ScV2N2Br in P-6m2 / SCAN / V/N: 13.0 A^3/atom
cubic Rh in Fm-3m / PBE / V/N: 14.1 A^3/atom [measured: volume 13.75 Å³/atom (diffraction)]
SiGe in P3m1, +3% biaxial strain in the (0001) plane / Tersoff (force field) / V/N: 22.3 A^3/atom
trigonal H2O6Sb2Zr in P-3m1 / MACE-MPA-0+D3(BJ) (machine-learned potential) / V/N: 15.1 A^3/atom
hcp Ta / PBEsol / V/N: 18.1 A^3/atom [measured: Ta (P-421m): volume 18.41 Å³/atom (diffraction)]
monoclinic S6Se4W5 in Cm, -2.4% equibiaxial strain in (001) / PBE+D3(BJ) / V/N: 17.8 A^3/atom
rhombohedral AlGa3O6 in R3 / PBE / V/N: 9.8 A^3/atom
monoclinic S5Se3W4 in Pm, Pm atomic arrangement with 25% mixed pairs / GFN1-xTB (tight binding) / V/N: 17.7 A^3/atom
zinc-blende GaN in F-43m, +1.5% uniaxial strain along [111] / PBE / V/N: 11.9 A^3/atom [measured: unstrained GaN (P63mc): volume 11.52 Å³/atom (diffraction)]
trigonal CdHgTe2 in P3m1 / PBEsol / V/N: 34.2 A^3/atom
rhombohedral AsBrNaY in R3m, 4 GPa / LDA / V/N: 23.0 A^3/atom
cubic Al3Cu in Pm-3m / EAM (force field) / V/N: 15.6 A^3/atom
monoclinic GeO8SiSn2 in P2/m, +2.25% equibiaxial strain in (001) / PBE / V/N: 10.9 A^3/atom
InBP2 in R3m / LDA / V/N: 17.6 A^3/atom
Ta2O4S in C2/m, at 1.5 GPa / PBEsol / V/N: 20.5 A^3/atom
tetragonal C5N8Sn in I-4 / PET-OMat-S (machine-learned potential) / V/N: 9.0 A^3/atom
monoclinic Co3NiRuSi10 in Cm / PBEsol / V/N: 13.0 A^3/atom
tetragonal BiO8V2Y in I-4m2, +3% equibiaxial strain in (110) / PBEsol / V/N: 13.9 A^3/atom
hexagonal CuSbSr in P63/mmc, ε_[0001] = +2%, uniaxial / PET-MAD-S 1.6 (machine-learned potential) / V/N: 26.4 A^3/atom
triclinic FeLi3Mn4O8 in P-1 / PBE+U / V/N: 10.0 A^3/atom
tetragonal IrO2 in P42/mnm, ε_[001] = -1.5%, uniaxial / PBEsol / V/N: 10.4 A^3/atom [measured: unstrained IrO2 (P42/mnm): volume 10.68 Å³/atom (diffraction)]
hexagonal MoP in P-6m2 / PBE / V/N: 14.5 A^3/atom [measured: volume 14.35 Å³/atom (diffraction)]
HgZnS2 in Cm / PBE / V/N: 23.3 A^3/atom
LiOH in R3m / PBEsol / V/N: 7.5 A^3/atom [measured: LiOH (P4/nmm): volume 9.08 Å³/atom (diffraction)]
CuSe in Cmcm / r²SCAN+D3(BJ) / V/N: 19.2 A^3/atom [measured: CuSe (P63/mmc): volume 19.31 Å³/atom (diffraction)]
NiAs-type PtSb in P63/mmc, -1% equibiaxial strain in (0001) / PBE / V/N: 21.2 A^3/atom [measured: unstrained PtSb (P63/mmc): volume 20.20 Å³/atom (diffraction)]
monoclinic As4Mn4NaSc in C2/m / PBEsol / V/N: 15.5 A^3/atom
tetragonal O4TiZr in P-4m2, 20 GPa / rigid-ion Morse (force field) (remark: doubtful) / V/N: 9.9 A^3/atom
tetragonal As2MgNa2Zn in P-4m2, +1% equibiaxial strain in (001) / PBEsol / V/N: 21.4 A^3/atom
rhombohedral SSb2Te2 in R3m / MACE-MPA-0+D3(BJ) (machine-learned potential) / V/N: 28.4 A^3/atom
orthorhombic BrCa2Cl5K2 in Cmmm / PBEsol / V/N: 31.0 A^3/atom
hexagonal CuIr in P-6m2, +0.75% equibiaxial strain in (0001) / r²SCAN / V/N: 13.4 A^3/atom